Simulation summary

ordered Hf0.5Ti0.5S2 (P2/m, no. 10) by rev-vdW-DF2 → formation energy -1.65 eV/atom
SrHgF3 (R3c) by PBEsol → formation energy -2.55 eV/atom
ordered Sn0.25Si0.75 (P3m1, no. 156) by LAK → formation energy 0.19 eV/atom
Zn2HgSe3 (Immm, no. 71) by PBEsol → formation energy -0.29 eV/atom
In2GaN3 (Imm2) by WC (remark: doubtful: it includes the strain energy of another functional's geometry) → formation energy -0.13 eV/atom
V3YLiO8 (P3m1, no. 156) by PBE+U → formation energy -2.77 eV/atom
GaBP2 (P-4m2, no. 115) by optB88-vdW → formation energy -0.22 eV/atom
ZnHg2Te3 (I-4m2, no. 119) by PBEsol → formation energy -0.22 eV/atom
HgMoTa2 (Fm-3m, no. 225) by PBEsol → formation energy 0.27 eV/atom
In2GeSiO7 (Cm, no. 8) by r2SCAN (remark: doubtful: it includes the strain energy of another functional's geometry) → formation energy -2.16 eV/atom
AuLiSe (P4/mmm) by PBE → formation energy -0.38 eV/atom
TmCr2Rh2 (Fddd) by PBE → formation energy -0.01 eV/atom
CrRbCs2F6 (Fm-3m, no. 225) by PBE+U → formation energy -3.12 eV/atom
titanium nitride (P63/mmc, no. 194) by PBE → formation energy -1.59 eV/atom; vs expt.: TiN (Fm-3m): formation enthalpy = -338.1 kJ/mol, or -1.752 eV/atom (298 K)
NbHfPb2O6 (P4/mmm, no. 123) by PBE → formation energy -2.25 eV/atom
Ir3Mo3Ge2Si (P-6, no. 174) by LAK (remark: doubtful: it includes the strain energy of another functional's geometry) → formation energy -0.23 eV/atom
ordered TiSnS2.5Se1.5 (Pm, no. 6) by LDA → formation energy -0.95 eV/atom
ordered CuBr0.5I0.5 (P3m1, no. 156) by PBEsol → formation energy -0.28 eV/atom
Ni2Bi3 (P-3m1) by PBE → formation energy 0.13 eV/atom
NbVMoO8 (Cm) by PBEsol → formation energy -2.31 eV/atom
cubic titanium carbide by PBE → formation energy -0.92 eV/atom; vs expt.: formation enthalpy = -185 kJ/mol, or -0.959 eV/atom (NaCl type, 298 K)
WHfN (Cm, no. 8) by vdW-DF-C09 → formation energy -1.07 eV/atom
ordered In0.25Ga0.25Al0.5Sb (P3m1, no. 156), ordered P3m1 structure with 10% unlike-atom pairs by PBEsol+D3(BJ) (remark: doubtful: it includes the strain energy of another functional's geometry) → formation energy -0.01 eV/atom
NbWS2Se2 (P3m1) by r2SCAN (remark: doubtful: it includes the strain energy of another functional's geometry) → formation energy -0.86 eV/atom